[r²SCAN] F1 O6 Pa1 Se2 in C2/c: mean atomic volume = 16.4 Å³/atom
[HSE06] 3R-gallium monoselenide: calculated bandgap = 1.85 eV; vs measured: band gap = 2.0 eV
[r²SCAN] Mo2 Rh9 V1 in P4/mmm: smallest rhodium–rhodium separation d_min = 2.68 Å, V–Rh nearest-neighbor distance = 2.68 Å, Mo–Rh nearest-neighbor distance = 2.69 Å
[r²SCAN] B2 Co1 Ru5 Zr2 in P4/mbm: (ρλ)_max (worst transport axis) = 25.4 ×10⁻¹⁶ Ω m², spin polarization of the current = 30 %
[r²SCAN] Ge1 Nb8 Sn2 in C2/m: smallest niobium–niobium separation d_min = 2.70 Å, Nb–Ge nearest-neighbor distance = 2.74 Å, Nb–Sn nearest-neighbor distance = 2.86 Å
[r2SCAN+U+rVV10] Cd3MnI8 in R-3m: calculated bandgap = 2.24 eV
[r²SCAN] Er2OS2 in P21/c: elastic modulus c11 = 161 GPa, elastic modulus c12 = 72.1 GPa, elastic modulus c13 = 60.2 GPa, elastic modulus c22 = 174 GPa, elastic modulus c23 = 87.7 GPa, elastic modulus c33 = 163 GPa
[r²SCAN] Ca1 La12 Ni6 in Im-3: mass per unit volume = 6.07 g/cm^3
[r²SCAN] Ca1 Ga1 Ir1 Y1 in Amm2: (ρλ)_max (worst transport axis) = 18.5 ×10⁻¹⁶ Ω m²
[r²SCAN] Ge1 Hf1 Ru4 Zn2 in P4/mmm: mean atomic volume = 14.2 Å³/atom
[r²SCAN] YNiRhGa2 in I-4m2: E_form = -0.72 eV atom⁻¹
[r²SCAN] Al1 Cd1 Np1 O6 in P-31c: energy separation between the two highest valence bands = 0.10 eV
[HSE06] Cl8 H2 Np1 Tl1 in P-1: calculated bandgap = 2.61 eV
[r²SCAN] Ac1 Cu1 K1 O3 in C2/m: modulus of the Cu atomic spin moment with SO coupling = 0.45 μ_B
[r²SCAN] As1 La1 Ni2 Sn1 in P4/nmm: Ni–As nearest-neighbor distance = 2.40 Å, Ni–Sn nearest-neighbor distance = 2.55 Å, La–As nearest-neighbor distance = 3.20 Å
[r2SCAN+rVV10] Hg4 I5 Pa1 in I4/m: occupied I 5p band centre relative to the VBM = -2.52 eV